Computed values

Ti<sub>6</sub>RuTeSe (P-6), at the lattice parameters of Zr<sub>6</sub>RuTeSe by DFT-LDA => density of electronic states g(E) within roughly 0.2 eV on either side of the Fermi level 1.302 states/eV per atom
Ru<sub>3</sub>NiAl<sub>6</sub> (Amm2) by HISS => density of electronic states g(E) within roughly 0.2 eV on either side of the Fermi level 0.222 states/eV per atom
TiMoRuIr<sub>5</sub> (Pmm2) by r2SCAN meta-GGA => density of electronic states g(E) within roughly 0.2 eV on either side of the Fermi level 0.498 states/eV per atom
Ni3Se4 (R-3m) by vdW-DF-cx => density of electronic states g(E) within roughly 0.2 eV on either side of the Fermi level 0.436 states/eV per atom
Mn<sub>2</sub>FeIr<sub>2</sub>CoGa<sub>2</sub> (P-4m2) by r2SCAN meta-GGA => density of electronic states g(E) within roughly 0.2 eV on either side of the Fermi level 0.431 states/eV per atom, spin polarization near the Fermi level 2.16 %, largest local magnetic moment (spin contribution) 3.491 μB
CaRuC (P4/nmm), at 3 GPa by DFT-LDA => density of electronic states g(E) within roughly 0.2 eV on either side of the Fermi level 0.466 states/eV per atom
YTi<sub>2</sub>N<sub>3</sub> (I4/mmm), +1% biaxial strain parallel to (001) by DFT-LDA (remark: doubtful: the average over energy may be far from the value at the Fermi level itself, and can even change the other way) => density of electronic states g(E) within roughly 0.2 eV on either side of the Fermi level 0.420 states/eV per atom
L10 iron palladium (P4/mmm) by r2SCAN meta-GGA => density of electronic states g(E) within roughly 0.2 eV on either side of the Fermi level 0.617 states/eV per atom, Fermi-surface average of v<sub>F</sub> 5.020 10⁵ m/s, spin polarization near the Fermi level -60.35 %, largest local magnetic moment (spin contribution) 3.225 μB [lab value: ordered moment = 3.01 μB (for Fe, extrapolated from room temperature to 0 K, by neutron diffraction)]
rock-salt cobalt monoxide, -0.8% biaxial strain parallel to (110) by DFT (PBEsol) (remark: not the ground state; doubtful) => density of electronic states g(E) within roughly 0.2 eV on either side of the Fermi level 1.967 states/eV per atom
HfFeBC (P4/nmm) by r2SCAN meta-GGA (remark: not the ground state) => density of electronic states g(E) within roughly 0.2 eV on either side of the Fermi level 0.346 states/eV per atom, spin polarization near the Fermi level -15.92 %, largest local magnetic moment (spin contribution) 1.858 μB
NbIrCoCu (F-43m) by MS-PBEl => density of electronic states g(E) within roughly 0.2 eV on either side of the Fermi level 0.345 states/eV per atom, Fermi-surface average of v<sub>F</sub> 2.894 10⁵ m/s
Zr<sub>4</sub>NiGaN<sub>2</sub> (P-6m2), +0.75% biaxial strain parallel to (0001) by r2SCAN meta-GGA => density of electronic states g(E) within roughly 0.2 eV on either side of the Fermi level 0.679 states/eV per atom, elastic strain energy 1.044 meV atom⁻¹, average in-plane stress (tensile positive) 1.680 GPa
CdSc<sub>2</sub>Zr (P4/mmm) by r2SCAN meta-GGA => density of electronic states g(E) within roughly 0.2 eV on either side of the Fermi level 0.951 states/eV per atom, Fermi-surface average of v<sub>F</sub> 2.586 10⁵ m/s
Co<sub>2</sub>Ni<sub>2</sub>AgAl<sub>5</sub> (P2/m) by optB88-vdW => density of electronic states g(E) within roughly 0.2 eV on either side of the Fermi level 0.494 states/eV per atom
Hf<sub>5</sub>Au (C2/m), at the lattice parameters of Nb<sub>5</sub>Au by r2SCAN meta-GGA => density of electronic states g(E) within roughly 0.2 eV on either side of the Fermi level 1.100 states/eV per atom
TiTaS<sub>2</sub>Te<sub>2</sub> (P3m1) by vdW-DF2 => density of electronic states g(E) within roughly 0.2 eV on either side of the Fermi level 0.770 states/eV per atom
Re<sub>3</sub>Ir (Pm-3m), +2% biaxial strain parallel to (001) by DFT-LDA => density of electronic states g(E) within roughly 0.2 eV on either side of the Fermi level 0.743 states/eV per atom, Fermi-surface average of v<sub>F</sub> 5.465 10⁵ m/s
Al2GaP2As (Immm), at 10 GPa by r2SCAN meta-GGA => density of electronic states g(E) within roughly 0.2 eV on either side of the Fermi level 0.367 states/eV per atom
TaNi<sub>2</sub>Al<sub>3</sub> (P4/mmm) by DFT (PBEsol) => density of electronic states g(E) within roughly 0.2 eV on either side of the Fermi level 0.384 states/eV per atom
LaGdNi<sub>4</sub>Ga<sub>2</sub> (P-6m2), external pressure of 12 GPa by TM => density of electronic states g(E) within roughly 0.2 eV on either side of the Fermi level 0.541 states/eV per atom, spin polarization near the Fermi level 1.30 %, largest local magnetic moment (spin contribution) 6.789 μB
FeRh<sub>4</sub>ZnPb<sub>2</sub> (P4/mmm) by rVV10 => density of electronic states g(E) within roughly 0.2 eV on either side of the Fermi level 0.613 states/eV per atom, spin polarization near the Fermi level -49.16 %, G<sub>Hill</sub> 37.73 GPa, Hill Young's modulus E<sub>H</sub> 104.1 GPa, C11 170.4 GPa, C12 125.1 GPa
B<sub>5</sub>N<sub>2</sub>P<sub>2</sub>Sb (R3m) by r2SCAN meta-GGA (remark: doubtful) => density of electronic states g(E) within roughly 0.2 eV on either side of the Fermi level 0.131 states/eV per atom
CoReSe4 (Cmmm, No. 65) by r2SCAN meta-GGA => density of electronic states g(E) within roughly 0.2 eV on either side of the Fermi level 0.802 states/eV per atom
Mo<sub>6</sub>AlSi (P4/mmm), at the lattice parameters of Fe<sub>6</sub>AlSi by WC => density of electronic states g(E) within roughly 0.2 eV on either side of the Fermi level 0.678 states/eV per atom